Benchmark for Si2NCl5 (P21/c)

Volume: calculated: r2SCAN+rVV10 25.54 Å³/atom | lab: 27.38 Å³/atom (diffraction)